Simulation summary

Formula & Symmetry & System & Theory & Remark & Result & measured \\
\hline
cubic spinel zinc gallate & - & -1% strain applied along the [111] axis & r2SCAN meta-GGA & - & ε$_s$ 10.4 & unstrained ZnGa2O4 (Fd-3m): static permittivity 11.3 (single crystal, capacitance) \\
Rb2CsTcO4 & I-4 & - & DFT-LDA & doubtful: it includes the strain energy of another functional's geometry & E$_f$ -1.81 eV atom⁻¹ & - \\
LaMo$_2$Ga$_2$C & P4/mmm & in the unit cell of LaMo$_2$Si$_2$C & PET-OMAD-S (machine-learned potential) & - & lowest Γ-point phonon frequency excluding acoustic modes (imaginary reported as negative) 118.9 cm^-1 & - \\
SrO & P63/mmc & started as wurtzite & DFT-LDA & - & E$_f$ -3.03 eV atom⁻¹ & SrO (Fm-3m): formation enthalpy -592 kJ/mol, or -3.07 eV/atom (298 K) \\